NbTi<sub>3</sub>O<sub>8</sub> (P2/m, #10), +1% biaxial strain in (010), no Poisson relaxation
functional: GGA-PBEsol
theoretical band-gap energy: 0.00 eV

TaVO<sub>5</sub> (Pm, #6), at the lattice parameters of TaNbO<sub>5</sub>
functional: GGA-PBEsol
theoretical band-gap energy: 0.44 eV

InGa3N4 (Amm2)
functional: PBEsol0
theoretical band-gap energy: 2.39 eV
experiment: In0.25Ga0.75N (alloy, wurtzite, P63mc): band gap = 2.71 eV (film, spectroscopic ellipsometry)

LiMnNbO4 (P4322)
functional: r²SCAN
remark: not the ground state
magnetic moment: 0.71 μ_B/atom

Li<sub>3</sub>RuC<sub>4</sub> (Immm, #71)
functional: GGA-PBEsol
D<sub>calc</sub>: 3.462 g cm⁻³
average distance from each atom to its closest neighbor: 1.748 Å
a-axis length: 3.296 Å
unit-cell edge length b: 4.396 Å
c: 11.25 Å
average first-shell bond length around the Li site: 2.302 Å

Ti<sub>3</sub>Co<sub>3</sub>Ge<sub>2</sub>Si (P-6, #174), ε<sub>biax</sub> = +2% in the (0001) plane
functional: PET-MAD-S 1.6 (machine-learned potential)
volume: 13.5 A^3/atom

InB<sub>5</sub>P<sub>2</sub>Sb<sub>4</sub> (P3m1, #156)
functional: GGA-PBEsol
DOS within ~0.4 eV of E<sub>F</sub>: 0.093 states/eV per atom

Ti<sub>3</sub>CN<sub>2</sub> (P2<sub>1</sub>/m, #11), ε<sub>biax</sub> = -1% in the (001) plane
functional: GGA-PBE
a-axis length: 5.189 Å
unit-cell edge length b: 2.991 Å
c: 7.446 Å
D<sub>calc</sub>: 5.277 g cm⁻³
average distance from each atom to its closest neighbor: 2.114 Å
shortest Ti–neighbor distance in the first coordination shell: 2.105 Å

ordered Ru<sub>2</sub>Si<sub>0.5</sub>Ge<sub>0.5</sub> (P-6m2, #187)
functional: GGA-PBEsol
remark: doubtful: it includes the strain energy of another functional's geometry
E<sub>form</sub>: -0.04 eV/atom

KNaO (F-43m)
functional: HSE06
theoretical band-gap energy: 2.98 eV

Hg2SeTe (P3m1), on the lattice of Cd2SeTe
functional: GGA-PBEsol
remark: doubtful
elastic modulus C<sub>44</sub>: 10.50 GPa
Poisson's ratio ν<sub>H</sub> in the Hill approximation: 0.389
polycrystalline longitudinal elastic wave velocity v<sub>l</sub>: 2.845 km s⁻¹
polycrystalline shear wave velocity: 1.211 km s⁻¹
Debye temperature derived from elastic moduli: 129.6 K

KNaPt4Se3S3 (Cm)
functional: GGA-PBE
a-axis length: 12.71 Å
unit-cell edge length b: 7.323 Å
c: 7.594 Å
D<sub>calc</sub>: 6.723 g cm⁻³
average distance from each atom to its closest neighbor: 2.516 Å
cell angle beta (conventional cell): 124.8 deg

ReTaAs3 (Cm)
functional: r2SCAN+rVV10
remark: doubtful: it includes the strain energy of another functional's geometry
E<sub>form</sub>: -0.27 eV/atom

cubic perovskite SrVO<sub>3</sub>, AFM, alternating (001) planes
functional: GGA-PBE
DOS within ~0.4 eV of E<sub>F</sub>: 0.341 states/eV per atom
energy difference E − E<sub>FM</sub> (reference initialized as FM): -2.91 meV per V atom

orthorhombic bismuth(III) fluoride, ε<sub>biax</sub> = -4.5% in the (001) plane
functional: GGA-PBE
a-axis length: 6.255 Å
unit-cell edge length b: 6.785 Å
c: 5.524 Å
D<sub>calc</sub>: 7.534 g cm⁻³
average distance from each atom to its closest neighbor: 2.277 Å
shortest F–neighbor distance in the first coordination shell: 2.238 Å
experiment: BiF3 (Pnma): a = 6.56, b = 7.017, c = 4.845 Å (powder XRD, on the paper's own axes); unstrained BiF3 (phase not stated): density = 8.3 g/cm³

ordered W<sub>0.5</sub>Mo<sub>0.5</sub>O<sub>3</sub> (Pmm2, #25), ε<sub>biax</sub> = +2.4% in the (001) plane
functional: GGA-PBE
theoretical minimum direct energy gap: 0.574 eV

TaW (P2/m), +1% uniaxial strain along [100]
functional: r²SCAN
a-axis length: 2.843 Å
unit-cell edge length b: 4.544 Å
c: 10.47 Å
D<sub>calc</sub>: 17.97 g cm⁻³
average distance from each atom to its closest neighbor: 2.747 Å
shortest Ta–neighbor distance in the first coordination shell: 2.737 Å

AuMgPt<sub>4</sub> (P-6, #174)
functional: optB88-vdW
DOS within ~0.2 eV of E<sub>F</sub>: 0.662 states/eV per atom

PtPd<sub>2</sub>NiGe<sub>4</sub> (Pm, #6), ε<sub>biax</sub> = +0.5% in the (001) plane
functional: PET-OMat-S (machine-learned potential)
E(ε) − E(0): 0.420 meV atom⁻¹
mean in-plane stress σ<sub>∥</sub> (positive = tensile): 0.838 GPa

open-framework elemental silicon (Si24)
functional: PET-OMat-S (machine-learned potential)
volume: 22.0 A^3/atom
experiment: Si (Fd-3m): volume = 20.02 Å³/atom (298 K, diffraction)

PbZnNCl (P3m1)
functional: TASK
CBM effective mass: 0.38 m_0

K<sub>2</sub>AgBr<sub>3</sub> (P-3m1, #164)
functional: GGA-PBEsol
remark: without LO-TO splitting
ω<sub>max</sub>(Γ): 163 cm^-1

ScPb<sub>2</sub>TaO<sub>6</sub> (Amm2, #38), ε<sub>biax</sub> = +1.5% in the (100) plane
functional: GGA-PBE
a-axis length: 8.101 Å
unit-cell edge length b: 5.937 Å
c: 6.039 Å
D<sub>calc</sub>: 8.419 g cm⁻³
average distance from each atom to its closest neighbor: 2.055 Å
shortest Sc–neighbor distance in the first coordination shell: 2.042 Å

B<sub>3</sub>P<sub>2</sub>As (Imm2, #44)
functional: r²SCAN
remark: doubtful
CBM effective mass: 0.30 m_0

ordered Hf<sub>1.5</sub>Zr<sub>1.5</sub>N<sub>2</sub>O<sub>3</sub> (Cm, #8), applied [001]–[100] shear of +1.5%
functional: GGA-PBE
CBM effective mass: 1.06 m_0

TaTi3Si2Ge2 (Pmmm)
functional: GGA-PBE
E<sub>form</sub>: -0.39 eV/atom

RuNiAl2 (P4/mmm), +1.6% uniaxial strain along [001], other dimensions held
functional: RPBE
lowest ω<sub>opt</sub>(Γ) (< 0 if imaginary): 150.0 cm^-1

NbZr<sub>4</sub>N<sub>5</sub> (Immm, #71)
functional: r²SCAN
DOS within ~0.2 eV of E<sub>F</sub>: 0.359 states/eV per atom

ordered W<sub>0.75</sub>Mo<sub>0.25</sub>S<sub>2</sub> (Pmm2, #25), ε<sub>biax</sub> = +0.8% in the (010) plane
functional: PBE+D3(BJ)
theoretical minimum direct energy gap: 1.469 eV
experiment: W0.75Mo0.25S2 (alloy, P63/mmc): band gap = 2.27 eV (1 layer, 300 K, scanning tunnelling spectroscopy)

In<sub>3</sub>P<sub>2</sub>As (Cm, #8), ε<sub>biax</sub> = -3% in the (001) plane
functional: AM05
theoretical band-gap energy: 0.23 eV

ordered CdSe<sub>0.5</sub>Te<sub>0.5</sub> (P-4m2, #115), ε<sub>biax</sub> = -0.8% in the (001) plane
functional: PBE+SOC
lowest ω<sub>opt</sub>(Γ) (< 0 if imaginary): 31.12 cm^-1

Li<sub>2</sub>H<sub>2</sub>SeO<sub>5</sub> (P2<sub>1</sub>, #4), uniaxial strain ∥ [001]: -2.4%
functional: PW91
theoretical minimum direct energy gap: 4.296 eV